DFT results

HfSe (P6₃/mmc, No. 194) by DFT-HSE06 (remark: without LO-TO splitting) → highest phonon wavenumber at q = 0 (without LO–TO splitting) 205 cm⁻¹
1T-silicon ditelluride, +2% uniaxial strain along [11-20], other dimensions held by optB88-vdW (remark: without LO-TO splitting) → highest phonon wavenumber at q = 0 (without LO–TO splitting) 289 cm⁻¹
CaRh3SnGe (P-6m2) by DFT-PBEsol (remark: without LO-TO splitting) → highest phonon wavenumber at q = 0 (without LO–TO splitting) 275 cm⁻¹
In2Sb2SeSTe4 (P2/m) by HSE06+D3(BJ) (remark: without LO-TO splitting) → highest phonon wavenumber at q = 0 (without LO–TO splitting) 204 cm⁻¹
PdAuIn2 (P-3m1), -3% biaxial strain in the (0001) plane by PET-OMat-S (machine-learned potential) (remark: without LO-TO splitting) → highest phonon wavenumber at q = 0 (without LO–TO splitting) 151 cm⁻¹
KAg₂YCl₆ (R3̄, No. 148) by PET-MAD-S 1.6 (machine-learned potential) (remark: without LO-TO splitting) → highest phonon wavenumber at q = 0 (without LO–TO splitting) 264 cm⁻¹
B₂NP (Pmn2₁, No. 31), -2.25% uniaxial strain along [010] by DFT-PBEsol (remark: without LO-TO splitting) → highest phonon wavenumber at q = 0 (without LO–TO splitting) 1035 cm⁻¹
NaLiBe₂Sb₂ (P3̄m1, No. 164) by AM05 (remark: without LO-TO splitting) → highest phonon wavenumber at q = 0 (without LO–TO splitting) 480 cm⁻¹
Cu2HgSiSe4 (I-42m), -4.5% biaxial strain in the (001) plane, other dimensions held by DFT-PBEsol (remark: without LO-TO splitting) → highest phonon wavenumber at q = 0 (without LO–TO splitting) 456 cm⁻¹
Rb₂P₂SO₅ (Imm2, No. 44), on the lattice of Cs2P2SO5 by DFT-PBEsol (remark: without LO-TO splitting) → highest phonon wavenumber at q = 0 (without LO–TO splitting) 1221 cm⁻¹
Mg₂Cd₄SeTe₅ (P3m1, No. 156) by GAM (remark: without LO-TO splitting) → highest phonon wavenumber at q = 0 (without LO–TO splitting) 264 cm⁻¹
Ga₃AlPAs₃ (Amm2, No. 38), +0.75% biaxial strain in the (001) plane by GFN1-xTB (tight binding) (remark: without LO-TO splitting) → highest phonon wavenumber at q = 0 (without LO–TO splitting) 322 cm⁻¹
yttrium monoaluminate (YAlO₃) (P2₁/m, No. 11) by MACE-MPA-0 (machine-learned potential) (remark: without LO-TO splitting) → highest phonon wavenumber at q = 0 (without LO–TO splitting) 731 cm⁻¹
GeP2 (Pa-3) by DFT-HSE06 (remark: without LO-TO splitting) → highest phonon wavenumber at q = 0 (without LO–TO splitting) 496 cm⁻¹
copper aluminum telluride (CuAlTe₂) (I4̄2d, No. 122), +1.5% biaxial strain in the (100) plane by DFT-PBEsol (remark: without LO-TO splitting) → highest phonon wavenumber at q = 0 (without LO–TO splitting) 312 cm⁻¹
NaBeP (P4/nmm, No. 129) by DFT-PBEsol (remark: without LO-TO splitting) → highest phonon wavenumber at q = 0 (without LO–TO splitting) 592 cm⁻¹
delafossite LaCuO2 (R-3m), +3% uniaxial strain along [11-20], other dimensions held by MACE-MPA-0 (machine-learned potential) (remark: without LO-TO splitting) → highest phonon wavenumber at q = 0 (without LO–TO splitting) 608 cm⁻¹; vs experimental value: unstrained LaCuO2 (3-layer polytype, R-3m): highest zone-centre phonon = 652 cm⁻¹ (powder, Raman)
Ta₅Pt (C2/m, No. 12), +1.5% biaxial strain in the (100) plane by DFT-r2SCAN (remark: without LO-TO splitting) → highest phonon wavenumber at q = 0 (without LO–TO splitting) 185 cm⁻¹
Ba₃VSe₅ (I4/mcm, No. 140) by MACE-MPA-0+D3(BJ) (machine-learned potential) (remark: without LO-TO splitting) → highest phonon wavenumber at q = 0 (without LO–TO splitting) 312 cm⁻¹
Sr2CaPbTe4 (P2/m) by PET-OMat-S (machine-learned potential) (remark: without LO-TO splitting) → highest phonon wavenumber at q = 0 (without LO–TO splitting) 166 cm⁻¹
Z-phase TaCrN (P4/nmm, No. 129) by MACE-MPA-0 (machine-learned potential) (remark: without LO-TO splitting) → highest phonon wavenumber at q = 0 (without LO–TO splitting) 407 cm⁻¹
AlIn₃P₄ (P4̄3m, No. 215), -3% uniaxial strain along [111], other dimensions held by DFT-PBEsol (remark: without LO-TO splitting) → highest phonon wavenumber at q = 0 (without LO–TO splitting) 420 cm⁻¹
In₄GaN₅ (Imm2, No. 44) by DFT-r2SCAN (remark: without LO-TO splitting) → highest phonon wavenumber at q = 0 (without LO–TO splitting) 633 cm⁻¹
Cs2HgI (Cmcm), on the lattice of Cs2HgBr by PET-OMat-S (machine-learned potential) (remark: without LO-TO splitting) → highest phonon wavenumber at q = 0 (without LO–TO splitting) 79 cm⁻¹
Hg₄SSe₂Te (P3m1, No. 156) by DFT-r2SCAN (remark: without LO-TO splitting) → highest phonon wavenumber at q = 0 (without LO–TO splitting) 246 cm⁻¹
BaAl2S4 (I422) by DFT-r2SCAN (remark: without LO-TO splitting) → highest phonon wavenumber at q = 0 (without LO–TO splitting) 517 cm⁻¹
Rb₂AuBi (Cmcm, No. 63) by MACE-MPA-0 (machine-learned potential) (remark: without LO-TO splitting) → highest phonon wavenumber at q = 0 (without LO–TO splitting) 146 cm⁻¹
Ti3Pt2Si (P4/mmm), on the lattice of Ti3Pt2Ga by DFT-r2SCAN (remark: without LO-TO splitting) → highest phonon wavenumber at q = 0 (without LO–TO splitting) 337 cm⁻¹
Hg₂Cd₃S₅ (R3m, No. 160) by Stillinger-Weber (force field) (remark: without LO-TO splitting) → highest phonon wavenumber at q = 0 (without LO–TO splitting) 375 cm⁻¹
Li₂BaP₂ (I4/mmm, No. 139) by PET-OMAD-S (machine-learned potential) (remark: without LO-TO splitting) → highest phonon wavenumber at q = 0 (without LO–TO splitting) 406 cm⁻¹
Y₂ZrP₃ (I4/mmm, No. 139) by DFT-HSE06 (remark: without LO-TO splitting) → highest phonon wavenumber at q = 0 (without LO–TO splitting) 340 cm⁻¹
SrNiSi₂ (R3̄m, No. 166) by MACE-MPA-0 (machine-learned potential) (remark: without LO-TO splitting) → highest phonon wavenumber at q = 0 (without LO–TO splitting) 320 cm⁻¹